Computed values

[PET-MAD-S 1.6 (machine-learned potential)] rock-salt SSr (No. 225): bulk modulus = 53 GPa; vs experiment: bulk modulus 58 GPa (powder)
[DFT (r2SCAN)] AlCuNbNi (No. 119): bulk modulus = 183 GPa
[PET-MAD-S 1.6 (machine-learned potential)] HfPdS6Zr (No. 1): bulk modulus = 28 GPa
[PET-MAD-S 1.6 (machine-learned potential)] Au5In2Pd (No. 55): bulk modulus = 107 GPa
[DFT (PBEsol)] AuCu5La2 (No. 38): bulk modulus = 83 GPa
[HSE06+D3(BJ)] Bi2BrI5 (No. 1): bulk modulus = 15 GPa
[MACE-MPA-0 (machine-learned potential)] MnPd2Au3Ni6 (Pmm2): bulk modulus = 156 GPa
[PET-OMat-S (machine-learned potential)] BiGaPd2Ti2 (No. 122): bulk modulus = 110 GPa
[EAM (force field)] Mo2Co3Pt4 (C2/m): bulk modulus = 222 GPa
[AM05] LiRhS2 (P-3m1): bulk modulus = 73 GPa
[PET-OMat-S (machine-learned potential)] Ag2Cu3Pt (No. 160): bulk modulus = 133 GPa
[DFT (PBEsol)] Pb4S3Se2Sn4Te3 (No. 12): bulk modulus = 53 GPa